Simulation summary

Nb3W4Mo [P4/mmm] by DFT-PBEsol => elastic constant C33 440.5 GPa, elastic constant C44 88.80 GPa, Poisson's ratio (Hill average) 0.323, longitudinal speed of sound in a polycrystal 5.336 km/s, transverse speed of sound in a polycrystal 2.729 km/s, elastic Debye temperature 359.5 K
Na2BaSnO4 [I-42m] by DFT-PBEsol => elastic constant C33 58.37 GPa, elastic constant C44 24.09 GPa, highest zone-centre vibration of the computed cell 617.1 cm⁻¹, Poisson's ratio (Hill average) 0.355, longitudinal speed of sound in a polycrystal 4.269 km/s, transverse speed of sound in a polycrystal 2.024 km/s
V-Pt compound V2Pt3 [I4/mmm] by DFT (r2SCAN) => elastic constant C33 421.7 GPa, elastic constant C44 123.4 GPa, Poisson's ratio (Hill average) 0.288, longitudinal speed of sound in a polycrystal 5.176 km/s, transverse speed of sound in a polycrystal 2.825 km/s, elastic Debye temperature 386.9 K
Al3GaP3Sb [R3m] by DFT-PBEsol => elastic constant C33 145.4 GPa, elastic constant C44 36.78 GPa, Poisson's ratio (Hill average) 0.269, Vickers hardness (empirical estimate) 6.218 GPa, longitudinal speed of sound in a polycrystal 6.192 km/s, transverse speed of sound in a polycrystal 3.481 km/s
Sc-Ru-Pt compound Sc3Ru2Pt [P4/mmm] by DFT-PBEsol => elastic constant C33 275.6 GPa, elastic constant C44 55.63 GPa, Drude plasma energy (along c) 4.898 eV, resistivity times mean free path, ρλ (mean over directions) 13.96 10⁻¹⁶ Ω m², resistivity times mean free path, ρλ (in the basal plane) 13.54 10⁻¹⁶ Ω m², resistivity times mean free path, ρλ (along c) 14.89 10⁻¹⁶ Ω m²
zirconium lead oxide (ZrPbO4) [I-4m2] by DFT-PBEsol => elastic constant C33 192.4 GPa, elastic constant C44 8.79 GPa, Poisson's ratio (Hill average) 0.425
magnesium lanthanum indium nitride (MgLa2InN) [P4/mmm] by hybrid DFT (HSE06) => elastic constant C33 88.74 GPa, elastic constant C44 65.89 GPa, Poisson's ratio (Hill average) 0.234, longitudinal speed of sound in a polycrystal 4.728 km/s, transverse speed of sound in a polycrystal 2.787 km/s, elastic Debye temperature 319.1 K
lanthanum indium germanide (La3In2Ge) [P-3m1] by DFT-PBEsol => elastic constant C33 99.35 GPa, elastic constant C44 19.74 GPa, Drude plasma energy (mean over directions) 2.941 eV, Drude plasma energy (in the basal plane) 2.812 eV, Drude plasma energy (along c) 3.183 eV, resistivity times mean free path, ρλ (mean over directions) 28.04 10⁻¹⁶ Ω m²
TiHf3C2Si2 [P3m1] by DFT-PBEsol => elastic constant C33 308.0 GPa, elastic constant C44 137.3 GPa, Poisson's ratio (Hill average) 0.231, longitudinal speed of sound in a polycrystal 5.834 km/s, transverse speed of sound in a polycrystal 3.449 km/s, elastic Debye temperature 466.2 K
Mo3TaS4Se2Te2 [P3m1] by rVV10 => elastic constant C33 58.72 GPa, elastic constant C44 12.80 GPa, Poisson's ratio (Hill average) 0.271
barium nickel arsenide (BaNi2As2) [P-3m1] by DFT-PBEsol => elastic constant C33 151.0 GPa, elastic constant C44 40.68 GPa, Drude plasma energy (mean over directions) 4.463 eV, Drude plasma energy (in the basal plane) 4.659 eV, Drude plasma energy (along c) 4.043 eV, resistivity times mean free path, ρλ (mean over directions) 13.21 10⁻¹⁶ Ω m² [measured: BaNi2As2 (I4/mmm): plasma energy = 4.33 eV (single crystal, in the basal plane, 300 K, reflectance), plasma energy = 4.67 eV (single crystal, in the basal plane, 300 K, reflectance)]
cadmium scandium oxide (Cd2Sc2O5) [R3m] by DFT-PBEsol => elastic constant C33 236.1 GPa, elastic constant C44 19.06 GPa, Poisson's ratio (Hill average) 0.397, longitudinal speed of sound in a polycrystal 5.862 km/s, transverse speed of sound in a polycrystal 2.426 km/s, elastic Debye temperature 341.1 K
La-Ti-Ga compound LaTi2Ga4 [I4/mmm] by DFT-PBEsol => elastic constant C33 149.7 GPa, elastic constant C44 6.73 GPa, Poisson's ratio (Hill average) 0.369
Hf4CoAl [I422] by DFT (r2SCAN) => elastic constant C33 163.2 GPa, elastic constant C44 44.04 GPa, Poisson's ratio (Hill average) 0.372, longitudinal speed of sound in a polycrystal 3.861 km/s, transverse speed of sound in a polycrystal 1.741 km/s, elastic Debye temperature 219.9 K
scandium gold oxide (Sc2AuO2) [I4/mmm] by DFT-PBEsol => elastic constant C33 168.4 GPa, elastic constant C44 27.89 GPa, Drude plasma energy (mean over directions) 4.336 eV, Drude plasma energy (in the basal plane) 5.292 eV, Drude plasma energy (along c) 0.621 eV, resistivity times mean free path, ρλ (mean over directions) 20.62 10⁻¹⁶ Ω m²
nickel gold telluride (NiAuTe) [P4/nmm] by DFT-PBEsol => elastic constant C33 190.9 GPa, elastic constant C44 16.02 GPa, Drude plasma energy (mean over directions) 4.779 eV, Drude plasma energy (in the basal plane) 4.786 eV, Drude plasma energy (along c) 4.763 eV, resistivity times mean free path, ρλ (mean over directions) 13.02 10⁻¹⁶ Ω m²
Ca-Zr-Ga compound CaZrGa [P4/nmm] by DFT-PBEsol => elastic constant C33 80.30 GPa, elastic constant C44 22.90 GPa, Drude plasma energy (mean over directions) 3.237 eV, Drude plasma energy (in the basal plane) 3.829 eV, Drude plasma energy (along c) 1.449 eV, resistivity times mean free path, ρλ (mean over directions) 18.19 10⁻¹⁶ Ω m²
SrBaAsI [R3m] by optB88-vdW => elastic constant C33 43.12 GPa, elastic constant C44 18.36 GPa, Poisson's ratio (Hill average) 0.250, longitudinal speed of sound in a polycrystal 3.364 km/s, transverse speed of sound in a polycrystal 1.942 km/s, elastic Debye temperature 188.9 K
KIrTe2 [P-3m1] by DFT-PBEsol => elastic constant C33 59.00 GPa, elastic constant C44 23.08 GPa, Poisson's ratio (Hill average) 0.259, longitudinal speed of sound in a polycrystal 3.457 km/s, transverse speed of sound in a polycrystal 1.970 km/s, elastic Debye temperature 215.7 K
manganese gallium silicide (MnGaSi) [I4/mmm] by DFT-PBEsol => elastic constant C33 260.1 GPa, elastic constant C44 59.30 GPa, Poisson's ratio (Hill average) 0.278, longitudinal speed of sound in a polycrystal 6.318 km/s, transverse speed of sound in a polycrystal 3.503 km/s, elastic Debye temperature 492.2 K
scandium aluminum nitride (ScAl2N3) [I-4m2] by BEEF-vdW => elastic constant C33 241.2 GPa, elastic constant C44 83.93 GPa, Poisson's ratio (Hill average) 0.311, longitudinal speed of sound in a polycrystal 9.077 km/s, transverse speed of sound in a polycrystal 4.753 km/s, elastic Debye temperature 692.4 K
NbTaCN [P31m] by DFT-PBEsol => elastic constant C33 637.1 GPa, elastic constant C44 151.3 GPa, Poisson's ratio (Hill average) 0.284, longitudinal speed of sound in a polycrystal 6.726 km/s, transverse speed of sound in a polycrystal 3.695 km/s, elastic Debye temperature 541.8 K
rubidium potassium sodium arsenide (RbKNaAs) [P63mc] by DFT-PBEsol => elastic constant C33 21.97 GPa, elastic constant C44 9.17 GPa, Poisson's ratio (Hill average) 0.248, longitudinal speed of sound in a polycrystal 3.214 km/s, transverse speed of sound in a polycrystal 1.860 km/s, elastic Debye temperature 190.7 K
BiBaAsO6 [P312] by DFT (LDA) => elastic constant C33 114.7 GPa, elastic constant C44 38.92 GPa, Poisson's ratio (Hill average) 0.321, longitudinal speed of sound in a polycrystal 4.925 km/s, transverse speed of sound in a polycrystal 2.530 km/s, elastic Debye temperature 342.7 K
Ta-Nb-Ir-Al compound TaNbIr4Al6 [I4/mmm] by DFT-PBEsol => elastic constant C33 275.2 GPa, elastic constant C44 139.3 GPa, Poisson's ratio (Hill average) 0.269, longitudinal speed of sound in a polycrystal 5.544 km/s, transverse speed of sound in a polycrystal 3.116 km/s, elastic Debye temperature 424.7 K
Ru-Ni-Cu-Al compound RuNiCuAl3 [P4mm] by DFT-PBEsol => elastic constant C33 227.2 GPa, elastic constant C44 114.8 GPa, Poisson's ratio (Hill average) 0.281, longitudinal speed of sound in a polycrystal 6.523 km/s, transverse speed of sound in a polycrystal 3.602 km/s, elastic Debye temperature 512.8 K
potassium aluminum fluoride (K2AlF6) [P-3m1] by WC => elastic constant C33 36.20 GPa, elastic constant C44 12.63 GPa, Poisson's ratio (Hill average) 0.311, longitudinal speed of sound in a polycrystal 4.114 km/s, transverse speed of sound in a polycrystal 2.154 km/s, elastic Debye temperature 301.3 K
stannite Cu2CdSnS4 [I-42m] by DFT (r2SCAN) => elastic constant C33 90.56 GPa, elastic constant C44 34.47 GPa, Poisson's ratio (Hill average) 0.342, longitudinal speed of sound in a polycrystal 4.723 km/s, transverse speed of sound in a polycrystal 2.314 km/s, elastic Debye temperature 279.5 K
Pd2SrSiP [I4mm] by hybrid DFT (HSE06) => elastic constant C33 169.2 GPa, elastic constant C44 63.48 GPa, Poisson's ratio (Hill average) 0.313, longitudinal speed of sound in a polycrystal 5.080 km/s, transverse speed of sound in a polycrystal 2.650 km/s, elastic Debye temperature 337.7 K
Ti2GeAsTe2 [P-4m2] by HSE06+D3(BJ) => elastic constant C33 43.18 GPa, elastic constant C44 51.07 GPa, Poisson's ratio (Hill average) 0.210
Y3RuNi2 [P4/mmm] by hybrid DFT (HSE06) => elastic constant C33 141.3 GPa, elastic constant C44 35.28 GPa, Poisson's ratio (Hill average) 0.318, longitudinal speed of sound in a polycrystal 4.611 km/s, transverse speed of sound in a polycrystal 2.382 km/s, elastic Debye temperature 296.1 K
Fe-Mn compound FeMn4 [I4/m] by DFT-PBEsol (remark: not the ground state; doubtful) => elastic constant C33 441.4 GPa, elastic constant C44 203.6 GPa, Poisson's ratio (Hill average) 0.291, longitudinal speed of sound in a polycrystal 7.598 km/s, transverse speed of sound in a polycrystal 4.127 km/s, elastic Debye temperature 631.0 K